{"formula": "CaAl2O4", "sg": "P21/m", "case": "Li on Ca's site, in the growth that favours it most", "xc": "r²SCAN with HSE06 band edges", "remark": "further charges may be stable", "defect formation enthalpy with the Fermi energy at midgap [eV]": 0.00}
{"formula": "Ag1 Bi1 S4 Zr1(110) slab", "sg": "Imma, No. 74", "case": "top layer half a layer of Ag, then S, from the bulk band edges", "xc": "HSE", "ionization potential (IP) [eV]": 5.67}
{"formula": "barium fluorozirconate", "sg": "Cmme, No. 67", "case": "K at the Ba position (K_Ba)", "xc": "r²SCAN with HSE06 band edges", "remark": "further charges may be stable", "zero-phonon line (ZPL) for electron capture at q = 0 [eV]": 6.19, "Franck–Condon relaxation energy on electron trapping by the 0 charge state [eV]": 3.08, "average phonon energy ⟨ħω⟩ for electron trapping at a defect of charge 0 [meV]": 50, "lower bound to the Huang-Rhys S factor for electron capture at a centre in charge state 0": 61.0, "classical CC-diagram barrier to nonradiative electron trapping by a defect of charge 0 [eV]": 0.79, "luminescence band maximum for radiative capture of an electron by the defect with charge 0 [eV]": 3.11}
{"formula": "tetragonal YOF", "sg": "P4/nmm", "measured": "YOF (R-3m): volume = 13.10 Å³/atom (diffraction)", "xc": "r²SCAN", "cell volume per atom [Å3/atom]": 13.3}
{"formula": "V₀.₂₆₇Al₀.₇₃₃Sb", "sg": "F4̄3m, No. 216", "case": "random solid solution", "xc": "r²SCAN+rVV10", "mixing energy [meV per atom]": 8.3, "enthalpic interaction parameter [eV per shared site]": 0.085, "total spin moment per atom [μ_B/atom]": 0.27, "density [g cm⁻³]": 4.38, "V/V_Vegard − 1 [%]": 0.6}
{"formula": "SrLaMgTaO6", "sg": "Pc", "case": "W on Ta's site", "xc": "r²SCAN with HSE06 band edges", "unpaired electron number in the q = +1 state": 0.00, "unpaired electron number in the q = 0 state": 1, "unpaired electron number in the q = -1 state": 2, "unpaired electron number in the q = -2 state": 3}
{"formula": "Ba1 Ca1 P2 Zn1", "sg": "Cmc2₁, No. 36", "case": "Ba vacancy (V_Ba), Δμ at the growth limit of lowest defect ΔHf", "xc": "r²SCAN+rVV10 with HSE06 band edges", "remark": "further charges may be stable", "defect formation energy of the +2 charge state for EF at the valence band edge [eV]": 2.35, "defect formation energy of the +1 charge state for EF at the valence band edge [eV]": 3.00, "defect formation energy of the -1 charge state for EF at the valence band edge [eV]": 2.67, "defect formation energy of the -2 charge state for EF at the valence band edge [eV]": 2.78}
{"formula": "LaNi2Rh3", "sg": "P6/mmm", "case": "(10-11) surface, ending in LaRh2 over Ni", "xc": "r²SCAN", "work function [eV]": 3.75}
{"formula": "Li8 Nb2 O9", "sg": "P1̄, No. 2", "case": "small electron polaron", "xc": "r²SCAN", "self-trapping energy [eV]": 0.41, "trap level below the conduction band edge [eV]": 1.31, "energy cost of the lattice distortion [eV]": 0.90}
{"formula": "Se2 Te1 Zn3", "sg": "Cc, No. 9", "case": "N at the Se position (N_Se), 4a site (0.39, 0.25, 0.63), most favorable growth conditions for the defect", "xc": "r²SCAN+rVV10 with HSE06 band edges", "defect formation enthalpy with the Fermi energy at midgap [eV]": 1.39}
{"formula": "Hg1 Mg1 S4 Zn2", "sg": "I4̄2m, No. 121", "case": "Fe at the Mg position (Fe_Mg)", "xc": "r²SCAN with HSE06 band edges", "zero-phonon line (ZPL) for electron capture at q = +1 [eV]": 1.45, "Franck–Condon relaxation energy on electron trapping by the +1 charge state [eV]": 0.35, "average phonon energy ⟨ħω⟩ for electron trapping at a defect of charge +1 [meV]": 25, "lower bound to the Huang-Rhys S factor for electron capture at a centre in charge state +1": 14.0, "classical CC-diagram barrier to nonradiative electron trapping by a defect of charge +1 [eV]": 0.87, "luminescence band maximum for radiative capture of an electron by the defect with charge +1 [eV]": 1.10}
{"formula": "Hf2N2S", "sg": "Immm", "case": "F on S's site", "xc": "r²SCAN with HSE06 band edges", "emission FWHM at 300 K for hole capture in charge state 0 [eV]": 0.51}
{"formula": "O8 P1 W2", "sg": "P2₁2₁2₁, No. 19", "case": "neutral O vacancy (V_O), Wyckoff position 4a at (0.04, 0.73, 0.0), O-rich limit", "xc": "r²SCAN+U", "ΔEf [eV]": 4.42}
{"formula": "Sr3Al2As4", "sg": "C2/c", "case": "Sr vacancy, site 8f at 0.12 0.37 0.54, in the growth that favours it most", "xc": "r²SCAN+rVV10 with HSE06 band edges", "remark": "further charges may be stable", "defect formation energy of the +2 charge state for EF at the valence band edge [eV]": 2.58, "defect formation energy of the -1 charge state for EF at the valence band edge [eV]": 2.33, "defect formation energy of the -2 charge state for EF at the valence band edge [eV]": 2.50}
{"formula": "bismuth oxyselenide", "sg": "C2/c, No. 15", "case": "N at the O position (N_O), Δμ at the growth limit of lowest defect ΔHf", "xc": "r²SCAN+rVV10 with HSE06 band edges", "remark": "further charges may be stable", "defect formation energy of the +3 charge state for EF at the valence band edge [eV]": 0.67, "defect formation energy of the +1 charge state for EF at the valence band edge [eV]": 1.90, "defect formation energy of the 0 charge state for EF at the valence band edge [eV]": 2.96, "defect formation energy of the -1 charge state for EF at the valence band edge [eV]": 3.47}
{"formula": "quartz (silicon(IV) oxide)", "sg": "P3₂21, No. 154", "case": "Mg–Mg defect pair (Mg_Si–Mg_Si)", "xc": "HSE", "remark": "Mg_Si–Mg_Si(-4) may not be converged; Mg_Si–Mg_Si can rearrange into a lower defect", "binding energy (Fermi level at the conduction band minimum, energy cost of separating the pair) [eV]": -2.75}
{"formula": "ordered W₀.₅Mo₀.₅F₃(0001) slab", "sg": "R3̄, No. 148", "case": "top layer half a layer of Mo, then 3 F, from the bulk band edges", "xc": "r²SCAN+U", "ionization potential (IP) [eV]": 6.61}
{"formula": "Au1 Na2 Sb1", "sg": "Cmcm, No. 63", "case": "Cr at the Na position (Cr_Na)", "xc": "r²SCAN+rVV10 with HSE06 band edges", "E(+/0) - E_VBM [eV]": 0.23, "E_CBM - E(+/0) [eV]": 0.44}
{"formula": "rhombohedral barium metatitanate", "sg": "R3m, No. 160", "case": "Ru at the Ti position (Ru_Ti)", "xc": "r²SCAN with HSE06 band edges", "unpaired electron number in the q = -2 state": 0.00}
{"formula": "Ag1 Mg4 Pd1 Pt2(101̄1) slab", "sg": "R3̄m, No. 166", "case": "top layer half a layer of Ag, then Mg", "xc": "r²SCAN", "Ag surface-atom displacement along the outward normal, referenced to the slab center [Å]": -0.13}
{"formula": "Cu3Au-type MnPt₃(110) slab", "case": "top layer half a layer of MnPt, then 2 Pt", "xc": "r²SCAN", "Mn surface-atom displacement along the outward normal, referenced to the slab center [Å]": -0.12, "Pt surface-atom displacement along the outward normal, referenced to the slab center [Å]": -0.19}
{"formula": "Ir2 O6 Sr1(101̄1) slab", "sg": "P3̄1m, No. 162", "case": "top layer 2 O, then Ir", "xc": "r²SCAN", "local magnetic moment of the topmost Ir atoms [μB]": 0.56}
{"formula": "As1 Ba2 Li2 Sb1", "sg": "P6̄m2, No. 187", "case": "H at an interstitial site (Hᵢ)", "xc": "HSE", "E(+/-) - E_VBM [eV]": 0.51, "E_CBM - E(+/-) [eV]": 0.83}
{"formula": "Ca2 O10 Si2 Ti1 Zr1", "sg": "P1̄, No. 2", "case": "P at the Si position (P_Si), Δμ at the growth limit of lowest defect ΔHf", "xc": "r²SCAN with HSE06 band edges", "remark": "further charges may be stable", "defect formation enthalpy with the Fermi energy at midgap [eV]": -0.87}